DFT results

r2SCAN+rVV10 run on IrOPb6 (space group P-31m) finished: volume = 26 Å³/atom
PET-OMAD-S (machine-learned potential) run on As4Te3 (space group R-3m), +1.6% biaxial strain in the (0001) plane finished: volume = 25 Å³/atom
r2SCAN+D3(BJ) run on ordered TaSe0.75S1.25 (space group R3m) finished: volume = 21 Å³/atom
PET-OMAD-S (machine-learned potential) run on Hg2Se3Zn (space group P-3m1) finished: volume = 21 Å³/atom
HSE06+D3 run on AsS3F (space group Pc) finished: volume = 25 Å³/atom
PBEsol run on As2CaLi4 (space group R-3m) finished: volume = 18 Å³/atom
HISS run on Mo2Ta3W3 (space group Immm), -1.2% axial strain in the [001] direction finished: volume = 16 Å³/atom
PET-OMat-S (machine-learned potential) run on Ru6TaTi5 (space group Cmmm) finished: volume = 15 Å³/atom
r2SCAN run on ZrNbCr2Ge2 (space group P4mm) finished: volume = 16 Å³/atom
r2SCAN run on As4Sc3 (space group I-43d) finished: volume = 20 Å³/atom
PBEsol run on Au2ZnSiSeTe3 (space group P1) finished: volume = 28 Å³/atom
PET-OMAD-S (machine-learned potential) run on In6N4PAs (space group P3m1), -1% biaxial strain in the (0001) plane finished: volume = 19 Å³/atom
Stillinger-Weber (force field) run on ordered Cd0.8Hg0.2S0.8Te0.2 (space group Imm2) finished: volume = 27 Å³/atom
PET-OMat-S (machine-learned potential) run on FeIr3 (space group Pm-3m), +2.25% axial strain in the [110] direction finished: volume = 14 Å³/atom
PBEsol run on ordered Sc0.25Ga0.25In0.25Al0.25N (space group Pm) finished: volume = 13 Å³/atom
r2SCAN run on CSnY2 (space group P6_3/mmc), -1.2% axial strain in the [11-20] direction finished: volume = 22 Å³/atom
PBEsol run on Mn3S2Se (space group P6_3mc) finished: volume = 22 Å³/atom
MACE-MPA-0 (machine-learned potential) run on Cd2O8SiSn2 (space group C2/m) finished: volume = 13 Å³/atom
HSE06+D3 run on BiZnPTe (space group R-3m), +0.5% biaxial strain in the (0001) plane finished: volume = 26 Å³/atom
PET-OMAD-S (machine-learned potential) run on CsHgRbTe (space group P4_222) finished: volume = 40 Å³/atom
rVV10 run on H7N3O2Si2 (space group P-1) finished: volume = 11 Å³/atom
PBEsol run on Si3Sn4 (space group R3m), +1% (0001) biaxial strain finished: volume = 28 Å³/atom
PBEsol run on ordered In0.5Al0.5As (space group P3m1) finished: volume = 25 Å³/atom
CHGNet 0.3.0 (machine-learned potential) run on AlGaS4Zn (space group I-4) finished: volume = 22 Å³/atom
HSEsol run on Pt2ZrTeSe5 (space group Cm) finished: volume = 24 Å³/atom
PBEsol run on Cs2F6Si (space group Fm-3m) finished: volume = 19 Å³/atom; vs measured: volume 19.52 Å³/atom (diffraction)
r2SCAN run on ordered Si0.5Ge0.25Sn0.25 (space group P2/m), +1.5% (010) biaxial strain finished: volume = 25 Å³/atom
PBEsol run on SrTiIrGa (space group F-43m) finished: volume = 18 Å³/atom
SevenNet-0 (machine-learned potential) run on BIn5N5Sb (space group Cm) (remark: doubtful: the cells may differ in a second way, such as a distortion that only some of them made, so their differences needn't come from the stated change) finished: volume = 17 Å³/atom
PBEsol run on NiAg8In5 (space group Amm2) finished: volume = 18 Å³/atom
LDA run on C26H10N4 (space group P-1), under an applied pressure of 4 GPa finished: volume = 9 Å³/atom; vs measured: C26H10N4 (P-1) at ambient pressure: volume 12.45 Å³/atom (100 K, diffraction)
AM05 run on CuO2Tl (space group P6_3/mmc) finished: volume = 15 Å³/atom